How well do first-principles methods describe BaTeF6 (Fdd2)?

Volume. Calculations give 15.83 Å³/atom with PBEsol, 15.61 Å³/atom with r²SCAN+rVV10, 17.28 Å³/atom with PET-OMat-S (machine-learned potential) and 16.12 Å³/atom with r2SCAN. Experiment gives 16.11 Å³/atom (diffraction).